| formula | symmetry | system | theory | remark | result | measured |
|---|---|---|---|---|---|---|
| Al₃Co₅ | Cmmm, #65 | - | SevenNet-l3i5 (machine-learned potential) | - | incompressibility 207 GPa | - |
| NpCs₂I₆ | Fm-3m, #225 | - | DFT (PBEsol) | without LO-TO splitting | highest phonon wavenumber at q = 0 (without LO–TO splitting) 152 cm-1 | - |
| Ga₂AuRh₄Fe | P4/mmm, #123 | -3% equibiaxial strain in (001) | r2SCAN meta-GGA | - | net magnetic moment μ 0.56 μB/atom | - |
| ordered Sr₀.₅Ca₁.₅Si₀.₅Ge₀.₅ | Cm, #8 | - | DFT (PBEsol) | - | energy difference ΔE with respect to the Pm ordered configuration -0.006 meV per atom | - |
| Lu₄Y₃GdO₁₂ | Pm, #6 | - | SevenNet-0 (machine-learned potential) | - | average volume per atom 13.7 Å³ per atom | - |
| C₁₀H₆As₄O₄ | Fmmm, #69 | +2.4% equibiaxial strain in (001) | r²SCAN+D3(BJ) | - | longest H bond length in the first coordination shell 1.076 Å | - |
| BiTh | R-3m, #166 | [0001] axis strained uniaxially by +2% | HSE06 hybrid DFT | - | D(E) averaged from about 0.2 eV below to about 0.2 eV above EF 0.732 states/eV per atom; average Fermi velocity 7.703 10⁵ m/s | - |
| wurtzite ZnS | P6₃mc, #186 | applied [1-100]–[11-20] shear of +1.2% | r2SCAN meta-GGA | - | harmonic mean of the directional hole effective masses 0.447 m_e; E_strain 0.267 meV per atom; shear component of the stress tensor 0.391 GPa | unstrained ZnS (P63mc): hole mass 1.4 m_e (along c, top) |
| TiCo₂Si₂ | I4/mmm, #139 | - | r2SCAN meta-GGA | - | ΔHf -0.56 eV per atom | - |
| SnVS₃Se | Ima2, #46 | -1% equibiaxial strain in (001) | HSE06 hybrid DFT | - | calculated band gap 0.00 eV | - |
| Sn₂Sc₂Ba₂O | I4/mmm, #139 | cell parameters taken from Ba₂Y₂Sn₂O | LAK | - | optical reflectivity at a wavelength of 589 nm 37.02 %; refractive index at a wavelength of 589 nm 3.107; optical constant k at λ = 589 nm 1.693; refractive index at a wavelength of 193 nm 0.951; optical constant k at λ = 193 nm 1.660 | - |
| PbTiC₂ | P3m1, #156 | - | MACE-MPA-0 (machine-learned potential) | doubtful: it includes the strain energy of another functional's geometry | ΔHf 0.73 eV per atom | - |
| CoPd₂Sc | P4/mmm, #123 | - | DFT (PBEsol) | - | average volume per atom 14.4 Å³ per atom | - |
| ordered Cd₀.₅Zn₀.₅Se₀.₂₅Te₀.₇₅ | Fmm2, #42 | ordered C2 structure | r2SCAN meta-GGA | - | average volume per atom 30.2 Å³ per atom | - |
| orthorhombic BeSiN2 | Pna21 | +1.5% biaxial strain in the (001) plane, other dimensions held | PET-OMAD-S (machine-learned potential) | - | E_strain 6.719 meV per atom; mean in-plane stress σ∥ (positive = tensile) 8.332 GPa | - |
| AgIr₅ | P4/mmm, #123 | - | optPBE-vdW | - | incompressibility 251 GPa | - |
| Hg2BiSbO6 | R-3 | - | evGW@r²SCAN | - | calculated band gap 2.55 eV | - |
| Ga₆Al₂Sc | P6/mmm, #191 | - | PBEsol+SOC | - | calculated band gap 0.00 eV | - |
| Cu₅Pt₄Co₃ | P3m1, #156 | [11-20] axis strained uniaxially by -1.5% | HISS | - | calculated band gap 0.00 eV | - |
| Cu₂USi₂ | I4/mmm, #139 | - | optB88-vdW+SOC | - | net magnetic moment μ 0.00 μB/atom | saturation moment per atom 0.31 μB (single crystal, 4.2 K, magnetisation) |
| ordered Sn₂.₅Si₁.₅Pb | Imm2, #44 | - | MACE-MPA-0 (machine-learned potential) | doubtful: it relaxed to a cell whose proportions differ from the given one's by over 8% | ΔHf 0.17 eV per atom | - |
| ScNbZr2Ti4As4 | Amm2 | - | HSE06 hybrid DFT | - | calculated band gap 0.00 eV | - |
| WMnPbO₆ | P312, #149 | magnetic configuration: parallel | DFT (PBEsol) | - | unit cell dimension a 5.085 Å; lattice parameter c 5.308 Å; ρ_calc 7.571 g/cm^3; avg. NN distance rNN 1.966 Å | - |
| TbNaSe₂ | R-3m, #166 | +1.5% equibiaxial strain in (11-20) | MACE-MPA-0 (machine-learned potential) | - | average volume per atom 27.0 Å³ per atom | - |